Calculations on the (100) surface of Fe5Sn [C2/m] (14.3 Å film) with HSE06 yield a WF of 3.72 eV. With r2SCAN, we obtain for the V$_{Al}$[0] defect (site 1 of 3) in Al$_3$B$_3$P$_4$As$_2$ [No. 8] (48 atoms per supercell, pure elements as reference) a ΔE$_f$ of 2.37 eV. Calculations on the Cl$_{O}$ defect in spinel Ni$_2$GeO$_4$ (1 in every 32 substituted) with PBEsol yield a substitution energy of 3.00 eV. With LDA, we obtain for Sr2IrAuIn4 [Pm] a calculated VBM–CBM gap of 0.00 eV. Measurements on VB (Cmcm) find a volume of 9.43 Å³/atom (diffraction). With LDA, we obtain for CrB-type VB a V/N of 8.6 Å^3/atom. Calculations on the Ti$_{V}$ defect in intermetallic VRuRhZn [No. 216] (1 in every 8 substituted) with HSEsol yield a density of states N(E) averaged over approximately E$_F$ ± 0.4 eV of 0.120 states/eV per atom. Calculations on Sb substituting for Se in Pb8SSe3Te4 [R-3m] (1 in 6) with LDA (remark: doubtful: it includes the strain energy of another functional's geometry) yield a substitution energy of 1.57 eV. Calculations on the intermetallic ZrAuCu (100) surface [No. 107] (8.5 Å thick film) with r2SCAN yield a WF of 3.95 eV. Calculations on Pt5LiAg2 [Fmmm] with r2SCAN (remark: doubtful) yield a density of states N(E) averaged over approximately E$_F$ ± 0.4 eV of 0.571 states/eV per atom. With PBEsol, we obtain for Hf3Zr3B3N2 [Cm] a density of states N(E) averaged over approximately E$_F$ ± 0.4 eV of 0.420 states/eV per atom and an alloy formation enthalpy from the C2/m parent compounds Zr$_6$B$_3$N$_2$ and Hf$_6$B$_3$N$_2$ of 2.127 meV per atom. With r2SCAN, we obtain for CuGeAsSe [R3m] a density of states N(E) averaged over approximately E$_F$ ± 0.2 eV of 0.130 states/eV per atom. Calculations on the intermetallic Y$_2$AuAg$_3$ (110) surface [No. 99] (5.2 Å thick film) with r2SCAN yield a surface energy γ of 1.01 J m-2.